{"compound": "cubic Sr2MnCoO6", "space_group": "Fm-3m", "system": "-0.8% uniaxial strain along [110]", "method": "DFT-PBE", "net magnetic moment [μB per atom]": 0.57}
{"compound": "monoclinic Cd4SbB3O10", "space_group": "Cm", "method": "PBE+D4", "calculated smallest direct gap [eV]": 2.683}
{"compound": "α-LiBi", "method": "MACE-MPA-0 (machine-learned potential)", "remark": "without LO-TO splitting", "highest zone-center phonon frequency [cm⁻¹]": 236}
{"compound": "LiTaO3", "space_group": "P4/mbm", "method": "DFT-r2SCAN", "mean electron effective mass [electron masses]": 0.47}
{"compound": "orthorhombic Fe2PtNi", "space_group": "Cmmm", "method": "MACE-MPA-0 (machine-learned potential)", "volume [Å³ per atom]": 12.9}
{"compound": "rhombohedral InGaAl2O6", "space_group": "R3", "method": "DFT-PBEsol", "volume [Å³ per atom]": 9.8}
{"compound": "gamma-silver sulfide iodide", "method": "DFT-PBEsol", "remark": "without LO-TO splitting", "highest zone-center phonon frequency [cm⁻¹]": 252}
{"compound": "Si2P2O", "space_group": "Cmc21", "method": "PBE+D4", "hole mass (harmonic mean over directions) [m_e]": 0.630}
{"compound": "monoclinic TaVO5", "space_group": "Pm", "system": "at 4.5 GPa", "method": "DFT-PBE", "remark": "doubtful", "mean electron effective mass [electron masses]": 1.36}
{"compound": "NbMo", "space_group": "Pm-3m", "method": "PET-MAD-S 1.6 (machine-learned potential)", "shear modulus (Hill average) [GPa]": 60.94, "Young's modulus (Hill average) [GPa]": 161.1, "elastic constant C11 [GPa]": 270.0, "elastic constant C12 [GPa]": 91.30, "elastic constant C13 [GPa]": 91.35, "elastic constant C33 [GPa]": 269.9}
{"compound": "monoclinic Ag2GeO2", "space_group": "C2/c", "system": "+2% uniaxial strain along [001]", "method": "DFT-PBEsol", "mean electron effective mass [electron masses]": 0.78}
{"compound": "tetragonal AuMnAs", "space_group": "P4/nmm", "system": "on the lattice of CuMnAs", "method": "DFT-PBE", "remark": "doubtful", "density of states within about 0.2 eV of the Fermi level [states/eV per atom]": 0.363}
{"compound": "hexagonal GST124", "method": "DFT-HSE06", "remark": "doubtful: the step to a band edge, which was taken from another method's bands, may not hold here", "calculated band gap [eV]": 0.56}
{"compound": "trigonal MgZnO2", "space_group": "P3m1", "system": "-0.8% uniaxial strain along [0001]", "method": "DFT-PBE", "hole mass (harmonic mean over directions) [m_e]": 0.980, "energy relative to the unstrained cell [meV/atom]": 0.315, "uniaxial stress, positive in tension [GPa]": -0.913}
{"compound": "monoclinic SnSi2O6", "space_group": "C2", "system": "+1.6% biaxial strain in the (001) plane", "method": "DFT-PBEsol", "volume [Å³ per atom]": 14.5}
{"compound": "monoclinic Ni2GeSi", "space_group": "P2_1", "system": "-2.4% biaxial strain in the (001) plane", "method": "DFT-PBEsol", "density of states within about 0.2 eV of the Fermi level [states/eV per atom]": 0.374, "energy relative to the unstrained cell [meV/atom]": 6.119, "mean in-plane stress, positive in tension [GPa]": -3.342}
{"compound": "cubic GeCO4", "space_group": "F-43m", "method": "PBEsol+U", "remark": "doubtful", "hole mass (harmonic mean over directions) [m_e]": 1.769}
{"compound": "tetragonal Sn2Si3Ge5", "space_group": "I-4m2", "system": "+1.5% biaxial strain in the (100) plane", "method": "DFT-PBEsol", "energy relative to the unstrained cell [meV/atom]": 4.402, "mean in-plane stress, positive in tension [GPa]": 1.931}
{"compound": "trigonal TiMoS3Se", "space_group": "P3m1", "system": "-1.5% uniaxial strain along [11-20]", "method": "PBE+D3(BJ)", "density of states within about 0.2 eV of the Fermi level [states/eV per atom]": 0.205}
{"compound": "monoclinic Pb6HgZnSe8", "space_group": "P2/m", "method": "DFT-PBE", "volume [Å³ per atom]": 29.5}
{"compound": "CuInSe2", "space_group": "P3m1", "method": "PET-MAD-S 1.6 (machine-learned potential)", "remark": "without LO-TO splitting", "highest zone-center phonon frequency [cm⁻¹]": 235, "experiment": "CuInSe2 (I-42d): highest zone-centre phonon 212 cm⁻¹ (unpolarised far-infrared reflectivity)"}
{"compound": "orthorhombic In2GaP3", "space_group": "Imm2", "method": "DFT-PBEsol", "shear modulus (Hill average) [GPa]": 37.60, "Young's modulus (Hill average) [GPa]": 96.07, "Poisson's ratio (Hill average)": 0.277, "Vickers hardness (empirical estimate) [GPa]": 5.678, "longitudinal speed of sound in a polycrystal [km/s]": 5.142}
{"compound": "alpha-zirconium", "space_group": "P6_3/mmc", "system": "-2.4% biaxial strain in the (0001) plane", "method": "PET-MAD-S 1.6 (machine-learned potential)", "lowest optical phonon at the zone centre (negative if imaginary) [cm⁻¹]": 83.15}
{"compound": "orthorhombic GeSi2O6", "space_group": "C222", "system": "at 9 GPa", "method": "DFT (LDA)", "calculated band gap [eV]": 4.49}
{"compound": "tetragonal Li3PS4 (lithium thiophosphate)", "space_group": "I-42m", "method": "HSE06@PBE", "calculated band gap [eV]": 4.01}
{"compound": "rock salt titanium nitride", "space_group": "Fm-3m", "method": "WC", "density of states within about 0.2 eV of the Fermi level [states/eV per atom]": 0.402, "mean Fermi velocity [10⁵ m/s]": 7.308}
{"compound": "monoclinic CoNiSi4", "space_group": "C2/m", "system": "-4.5% biaxial strain in the (010) plane", "method": "DFT-PBE", "density of states within about 0.4 eV of the Fermi level [states/eV per atom]": 0.202, "mean in-plane stress, positive in tension [GPa]": -17.84}
{"compound": "tetragonal CoAgZn2", "space_group": "P4/mmm", "system": "-1% biaxial strain in the (001) plane", "method": "PW91", "volume [Å³ per atom]": 13.8}
{"compound": "Sc2In2YN5", "space_group": "R3m", "method": "rSCAN", "mean electron effective mass [electron masses]": 0.41}
{"compound": "GeTi3O8", "space_group": "P2/m", "method": "GW (G0W0@PBE)", "calculated smallest direct gap [eV]": 3.102}
{"compound": "monoclinic GeSi3O8", "space_group": "C2", "system": "-2% biaxial strain in the (100) plane", "method": "DFT (LDA)", "volume [Å³ per atom]": 13.2}
{"compound": "orthorhombic WMo3Te8", "space_group": "Pmm2", "system": "+2% biaxial strain in the (010) plane, other dimensions held", "method": "DFT (LDA)", "calculated band gap [eV]": 0.54}